Simulation summary

Compound	Symmetry	Case	measured	Functional	Remark	Result
Ti6GaBSb	P-6	-	-	PBE	-	lattice parameter a 7.002 Å; c-axis length 3.406 Å; mass density 5.620 g/cm^3; ⟨dNN⟩ 2.546 Å; distance from gallium to the closest atom in its first coordination shell 2.734 Å; distance from Ga to its farthest first-shell neighbor 2.750 Å
trigonal Au3Bi3In2Sn	P3m1, trigonal	-	-	vdW-DF-cx	-	mean atomic volume 26.8 Å3/atom
trigonal CdZn3S4	P3m1, trigonal	-	-	PET-OMAD-S (machine-learned potential)	-	mean atomic volume 20.5 Å3/atom
hexagonal GaSn	P63/mmc, hexagonal	-	-	PBEsol	-	DOS within ~0.2 eV of EF 0.440 states/eV per atom; average band velocity magnitude at EF 10.77 10⁵ m/s
PbSnCl4	R-3m	-	-	MACE-MPA-0 (machine-learned potential)	-	B0 39 GPa
cubic La4Se3S	Pm-3m, cubic	-	-	PBE	-	mean atomic volume 27.7 Å3/atom
TaVSe5	Cmmm	-	-	LAK	-	DOS within ~0.4 eV of EF 0.625 states/eV per atom
ScYO3	P63/mmc	-	ScYO3 (perovskite, Pnma): density 4.931 g/cm³ (from unit-cell volume)	PBE	-	mass density 4.221 g/cm^3; ⟨dNN⟩ 2.193 Å; lattice parameter a 3.601 Å; c-axis length 12.74 Å; mean distance between the yttrium site and the 5 closest atoms 2.155 Å
hexagonal Ta2Nb2ZrMoN6	P-6, hexagonal	-	-	r²SCAN	-	ΔHf -1.32 eV/atom
trigonal Nb3TiC3Si	P3m1, trigonal	-	-	MACE-MPA-0 (machine-learned potential)	-	frequency of the lowest Γ-point optical mode (negative values denote imaginary frequencies) 55.77 cm⁻¹
orthorhombic ZrTiO4	Cmmm, orthorhombic	-	-	PBE	-	mean atomic volume 11.9 Å3/atom
monoclinic W2Mo2Se7Te	Cm, monoclinic	under biaxial strain of +0.75% in the (100) plane	-	rVV10	-	theoretical bandgap energy 0.79 eV
wurtzite SnC	-	-	-	PBEsol	-	mean atomic volume 15.9 Å3/atom
WMoN2Br2	P-6m2	-	-	PBE+D3(BJ)	-	mean atomic volume 14.5 Å3/atom
monoclinic Sc2O3	-	uniaxial strain ε = +4.5% along [001]	unstrained Sc2O3 (Ia-3): volume 11.80 Å³/atom (diffraction)	MACE-MPA-0 (machine-learned potential)	-	mean atomic volume 11.7 Å3/atom
monoclinic Sc2InAlN4	P2/m, monoclinic	under biaxial strain of -1.5% in the (001) plane	-	LDA	-	lattice parameter a 5.228 Å; b-axis length 3.087 Å; c-axis length 5.454 Å; mass density 5.749 g/cm^3; ⟨dNN⟩ 2.144 Å; distance from aluminum to the closest atom in its first coordination shell 2.095 Å
trigonal Lu2Ge2O5	P-3m1, trigonal	-	-	rVV10	-	frequency of the lowest Γ-point optical mode (negative values denote imaginary frequencies) -174.7 cm⁻¹
PbMg3Se2Te2	Pm	-	-	PBE	-	mean atomic volume 33.1 Å3/atom
monoclinic HgC2Se2	Pc, monoclinic	-	-	PBEsol	-	ΔHf 0.60 eV/atom
Ba2Ag2PBi	P-6m2	-	-	PBE+D3	-	G_VRH 21.56 GPa; modulus of elasticity (Hill average) 54.64 GPa; C11 82.44 GPa; C12 41.51 GPa; C13 18.31 GPa; C33 50.62 GPa
trigonal Nb2C	P-3m1, trigonal	under biaxial strain of +2.4% in the (0001) plane	-	r²SCAN	-	DOS within ~0.2 eV of EF 0.388 states/eV per atom
hexagonal Ni4SiGe	P-6m2, hexagonal	-	-	PET-OMat-S (machine-learned potential)	-	mean atomic volume 11.4 Å3/atom
orthorhombic MnFePd2	Pmmm, orthorhombic	-	-	PBEsol	-	ΔHf -0.09 eV/atom
orthorhombic Sn2SbNbO6	Pmm2, orthorhombic	-	-	PBE	doubtful: it includes the strain energy of another functional's geometry	ΔHf -1.44 eV/atom
trigonal GaAl2PAs2	P3m1, trigonal	+1.5% strain along [0001], no Poisson relaxation	-	PBEsol+D3	-	hole effective mass (harmonic mean over directions) 0.188 m_e; elastic strain energy 2.296 meV/atom; tension-positive uniaxial stress 2.260 GPa
MoS2	-	two-dimensional crystal, lattice fixed to that of MoSe2	-	LDA	-	ionization potential (IP) 5.74 eV
monoclinic InGaAl2O6	Cm, monoclinic	-	-	PBE+D4	-	hole effective mass (harmonic mean over directions) 3.545 m_e
zinc-blende InP	-	-	Poisson's ratio 0.36, microindentation hardness 4.3 GPa (300 K), longitudinal speed of sound 5.13 km/s (zincblende, 300 K), transverse speed of sound 3.1 km/s, Debye temperature 425 K (quoted as acoustic-phonon Debye temperature, approximate)	RPBE	-	ν_VRH 0.262; theoretical Vickers hardness (Hv, empirical model) 4.625 GPa; longitudinal wave velocity of the polycrystalline aggregate 4.624 km/s; polycrystalline transverse sound velocity 2.624 km/s; elastic Debye temperature θD 288.8 K
hexagonal AlBN2	P-6m2, hexagonal	-	-	PBE+rVV10L	-	theoretical direct band gap 2.438 eV
monoclinic Ta3SbO10	Pm, monoclinic	uniaxial strain ε = +1.5% along [010]	-	PBE	doubtful	hole effective mass (harmonic mean over directions) 2.261 m_e
trigonal TiPt3S6Se2	P3m1, trigonal	under biaxial strain of -2.4% in the (0001) plane	-	PBE+D3(BJ)	-	DOS within ~0.4 eV of EF 0.213 states/eV per atom; elastic strain energy 12.24 meV/atom; mean in-plane stress (negative in compression) -4.306 GPa
NbAlC2	P4/mmm	-	-	PBEsol	-	ΔHf -0.08 eV/atom